GaAl₃O₆ (Cm), +3% biaxial strain in the (010) plane
functional: r2SCAN meta-GGA
energy relative to the unstrained structure: 22.89 meV atom⁻¹
mean in-plane stress (negative in compression): 12.12 GPa

ZrTiSe4 (P-4m2), at 0.5 GPa
functional: PBE+rVV10L
remark: doubtful
DOS near E_F (about ±0.2 eV): 0.127 states/eV per atom

Cd₃B₂Pb₃C₂ (P6̄m2)
functional: GGA-PBE
mean atomic volume: 20.0 Å³ per atom

ReMoTe₄ (P6̄m2)
functional: GGA-PBE
DOS near E_F (about ±0.2 eV): 0.523 states/eV per atom
DOS spin polarization near E_F: 36.98 %
largest local spin magnetic moment μ_spin: 0.653 Bohr magnetons

Sn₂SSe (Pmm2), -1.5% uniaxial strain along [010]
functional: r²SCAN+rVV10
mean atomic volume: 25.5 Å³ per atom

TlCdAg₂ (Pmm2), -3% uniaxial strain along [100]
functional: PET-MAD-S 1.6 (machine-learned potential)
energy relative to the unstrained structure: 2.668 meV atom⁻¹
uniaxial tensile stress (negative in compression): -1.483 GPa

Mn₂STe (P2₁/m), -1.6% uniaxial strain along [001]
functional: GGA-PBE
largest local spin magnetic moment μ_spin: 4.051 Bohr magnetons
energy relative to the unstrained structure: 1.450 meV atom⁻¹
uniaxial tensile stress (negative in compression): -1.342 GPa

NbTaNa₂O₆ (R3), +1% uniaxial strain along [0001]
functional: PET-OMAD-S (machine-learned potential)
mean atomic volume: 12.0 Å³ per atom

Ti₂N₂ClBr (Pmm2), -0.75% biaxial strain in the (001) plane
functional: MACE-MPA-0+D3(BJ) (machine-learned potential)
mean atomic volume: 17.2 Å³ per atom

BaSrO₂ (R3̄m), at 4 GPa
functional: r2SCAN meta-GGA
theoretical lowest direct bandgap: 2.932 eV

FeNi (P4mm)
functional: r2SCAN meta-GGA
DOS near E_F (about ±0.2 eV): 0.739 states/eV per atom
DOS spin polarization near E_F: -61.34 %
largest local spin magnetic moment μ_spin: 3.108 Bohr magnetons
observed: Fe0.5Ni0.5 (alloy, Fm-3m): ordered moment 2.54 μB (single crystal, for Fe, 300 K, disordered, neutron scattering)

HfZr₃ (Pm3̄m)
functional: r2SCAN meta-GGA
remark: doubtful: it includes the strain energy of another functional's geometry
E_f: 0.06 eV per atom

NbTaLi₂O₆ (R3̄), -3% biaxial strain in the (0001) plane
functional: GGA-PBEsol
theoretical VBM–CBM gap: 2.87 eV

WC-type vanadium carbide, -1% biaxial strain in the (0001) plane
functional: GGA-PBEsol
remark: without LO-TO splitting
maximum zone-center phonon frequency (no LO-TO splitting): 564 1/cm

Bi2Sb2S3Te3 (R3m), +2% biaxial strain in the (001) plane
functional: r²SCAN+D3(BJ)
hole effective mass (harmonic mean over directions): 0.543 m_0

Zr₂SrBaO₆ (Fm3̄m), +3.38% shear strain between [110] and [001]
functional: HSE06@PBE
theoretical VBM–CBM gap: 4.99 eV

Ga3AlAs3Sb (P3m1)
functional: PET-OMat-S (machine-learned potential)
softest optical mode frequency at q = 0 (negative if unstable): 40.11 1/cm

HfO₂ (hafnium oxide) (P4₂/nmc), -1% uniaxial strain along [001]
functional: GGA-PBEsol
energy relative to the unstrained structure: 1.245 meV atom⁻¹
uniaxial tensile stress (negative in compression): -3.367 GPa

Sr2NiWO6 (P4/mcc)
functional: GGA-PBEsol
remark: not the ground state
mean atomic volume: 12.0 Å³ per atom
observed: Sr2NiWO6 (I4/m): volume 12.22 Å³/atom (diffraction)

PtPdIr2Si4 (Pm)
functional: GGA-PBE
total density of states (TDOS) at E_F: 0.143 states/eV per atom

Pt2Si (I4/mmm), +1% biaxial strain in the (001) plane, other dimensions held
functional: PBEsol+SOC
DOS near E_F (about ±0.2 eV): 0.279 states/eV per atom
avg. Fermi velocity v_F: 8.906 10⁵ m/s

AlCuAg (P3m1), +1.2% uniaxial strain along [0001]
functional: PET-OMAD-S (machine-learned potential)
energy relative to the unstrained structure: 1.129 meV atom⁻¹
uniaxial tensile stress (negative in compression): 2.142 GPa

GeSi₅ (Cm), +2.4% biaxial strain in the (001) plane
functional: r2SCAN meta-GGA
remark: doubtful
energy relative to the unstrained structure: 15.25 meV atom⁻¹

Nb₂LiNaS₆ (R32)
functional: r2SCAN meta-GGA
remark: doubtful: it includes the strain energy of another functional's geometry
E_f: -1.02 eV per atom

GaAuO₂ (P4mm)
functional: rev-vdW-DF2
ρ: 9.365 g/cm³
mean nearest-neighbour distance: 2.068 Å
unit cell dimension a: 3.776 Å
unit-cell parameter c: 3.715 Å
mean Ga-site bond distance (CN = 4): 1.902 Å

ScGaO3 (R32)
functional: GGA-PBEsol
theoretical VBM–CBM gap: 3.92 eV

RbGaCuP2 (P-4m2)
functional: PET-MAD-S 1.6 (machine-learned potential)
softest optical mode frequency at q = 0 (negative if unstable): 44.78 1/cm

Pd₅Hf (F4̄3m)
functional: rSCAN
DOS near E_F (about ±0.2 eV): 0.673 states/eV per atom

AlIn₃N₄ (Pm), -0.75% biaxial strain in the (100) plane
functional: PBE+D3
conduction-band effective mass: 0.09 m_0

Cu₃Mg₂O₅ (R3m)
functional: GGA-PBEsol
DOS near E_F (about ±0.2 eV): 0.694 states/eV per atom

CuPt-ordered GaInSb₂, +1.5% biaxial strain in the (0001) plane, other dimensions held
functional: GGA-PBEsol
remark: without LO-TO splitting
maximum zone-center phonon frequency (no LO-TO splitting): 198 1/cm

Si₆GeC₅ (P31m), +1% biaxial strain in the (0001) plane
functional: PET-OMat-S (machine-learned potential)
mean atomic volume: 12.2 Å³ per atom